- Ca₂MgPAs (Cmc2₁), biaxially strained by +1.6% in the (010) plane: r2SCAN static relative permittivity 15.0
- BaSnF₆ (barium hexafluorostannate) (R3̄m): r2SCAN+D3(BJ)-ATM static relative permittivity 8.2
- CaSiTeO6 (P-6c2), +1.5% uniaxial strain along [0001]: r2SCAN static relative permittivity 8.9
- KSc₂BiO₆ (R3), 8 GPa: PBEsol static relative permittivity 13.7
- SrIn2O4 (Cmcm): PBEsol static relative permittivity 18.0; vs experiment: SrIn2O4 (Pnma): static permittivity = 12.3 (polycrystal, 96.5% dense, microwave dielectric measurement)
- MgB₂SiO₆ (R3̄): PBEsol static relative permittivity 8.3
- BiSbO₄ (bismuth antimonate) (I4₁/a): r2SCAN+D3(BJ) static relative permittivity 32.8; vs experiment: BiSbO4 (C2/c): static permittivity = 19.3 (powder, microwave dielectric measurement)
- Al₂TeSe₄ (I4/m), uniaxially strained by -1% along [110]: r2SCAN static relative permittivity 16.6
- CsK₄CuO₂Se (P4/mmm), uniaxially strained by -0.75% along [001]: r2SCAN static relative permittivity 8.0
- Ba₂HFI₂ (P4̄m2), uniaxially strained by +0.8% along [110]: PBEsol static relative permittivity 9.8
- Ba₂SiS₄ (barium thiosilicate) (P2₁/m): PBEsol static relative permittivity 12.8
- NaLiSrSiO₄ (I4̄), biaxially strained by -2% in the (001) plane: r2SCAN+D4 static relative permittivity 8.6